NiAs-type AlAs, +2.4% biaxial strain in the (0001) plane / DFT (PBEsol) (remark: without LO-TO splitting) / highest optical phonon frequency at Γ 402 1/cm; vs observed: unstrained AlAs (zinc blende, F-43m): highest zone-centre phonon 363 cm⁻¹ (Raman)
triclinic MnSnF$_6$ (P$\bar{1}$), on the lattice of CuSnF6 / MACE-MPA-0 (machine-learned potential) (remark: doubtful; without LO-TO splitting) / highest optical phonon frequency at Γ 591 1/cm